PBE gives ε-Fe (remark: doubtful) a volume of 10.2 Å³/atom. In experiments on Fe (Im-3m), the volume is 11.64 Å³/atom (10 K, diffraction).
PET-OMAD-S (machine-learned potential) gives HfN6Ti2W3 (P3m1, No. 156) ((0001) plane strained biaxially by -2%) a volume of 9.8 Å³/atom.
MACE-MPA-0 (machine-learned potential) predicts that InGaAsSb (P2221) has a volume of 29.8 Å³/atom.
PBEsol gives CsCl-type RuSi (Pm-3m, No. 221) a volume of 12.3 Å³/atom.
PBEsol gives HfO8Si2Sn (Immm, No. 71) a volume of 10.0 Å³/atom.
SevenNet-0+D3(BJ) (machine-learned potential) predicts that ilmenite NaSbO3 (R-3) has a volume of 13.1 Å³/atom. Experiment gives NaSbO3 (R-3) a volume of 12.92 Å³/atom (diffraction).
PET-MAD-S 1.6 (machine-learned potential) predicts that PbSi5Ge6 (P3m1) has a volume of 22.9 Å³/atom.
PBE+D3 gives wurtzite GaP (P63mc, No. 186) a volume of 20.9 Å³/atom. Experimentally, GaP (F-43m) has a volume of 20.24 Å³/atom (diffraction).